Calculated properties

[DFT-r2SCAN] Nb6TeS (space group Pm-3), 1 + 1 superlattice: D_calc = 8.603 g/cm³, average distance from each atom to its closest neighbor = 2.640 Å, unit-cell edge length a = 5.173 Å, mean nearest-neighbour (NN) distance of tellurium for a coordination number of 12 = 2.898 Å, mean nearest-neighbour (NN) distance of sulfur for a coordination number of 12 = 2.885 Å
[DFT-r2SCAN] Pd5Pt5Ru2 (space group Pmmm), 1 + 1 superlattice: volume = 14.9 Å³ per atom
[DFT-PBEsol] B2 rhodium aluminide: formation energy per atom = -1.10 eV/atom [measured: formation enthalpy = -212.7 kJ/mol, or -1.102 eV/atom (powder, direct synthesis calorimetry)]
[DFT-HSE06] orthorhombic AuKRbP (space group Ama2, orthorhombic) (remark: doubtful: two programs disagree under PBEsol): hole effective mass (harmonic mean over directions) = 1.616 m_e
[DFT-HSE06] trigonal Ag2LuYTe4 (space group P-3m1, trigonal), (2+2) SL: volume = 28.6 Å³ per atom
[rigid-ion Morse (force field)] tetragonal Cu2BaO2 (space group I41/amd, tetragonal) (remark: doubtful: it relaxed to a cell whose proportions differ from the given one's by over 8%): volume = 16.0 Å³ per atom [measured: volume = 16.48 Å³/atom (diffraction)]
[DFT-HSE06] tetragonal Li2RbTlSe2 (space group P4mm, tetragonal): calculated energy band gap = 2.16 eV
[PET-OMat-S (machine-learned potential)] rhombohedral Sn4AuSb (space group R-3m, rhombohedral): Voigt–Reuss–Hill shear modulus = 3.67 GPa, aggregate Young's modulus Y (VRH) = 10.70 GPa, elastic tensor component C11 = 46.24 GPa, elastic tensor component C12 = 39.77 GPa, elastic tensor component C13 = 36.98 GPa, elastic tensor component C33 = 53.21 GPa
[DFT-r2SCAN] orthorhombic Pb2AgCuNi4 (space group Pmm2, orthorhombic), (1+1) SL: formation energy per atom = 0.20 eV/atom
[MACE-MPA-0 (machine-learned potential)] hexagonal InPdPtY (space group P63mc, hexagonal): bulk modulus = 103 GPa
[DFT-r2SCAN] tetragonal SnZrO4 (space group P-421m, tetragonal), (2+2) SL: volume = 12.5 Å³ per atom
[PET-OMat-S (machine-learned potential)] rhombohedral InSc3Se6 (space group R3, rhombohedral): elastic tensor component C44 = 25.40 GPa, maximum zone-centre phonon frequency ω_max of the modelled cell = 258.0 cm-1, Voigt-Reuss-Hill Poisson ratio ν_VRH = 0.324, longitudinal wave velocity of the polycrystalline aggregate = 4.456 km s⁻¹, vt (polycrystal) = 2.274 km s⁻¹, Debye characteristic temperature from elastic data = 258.9 K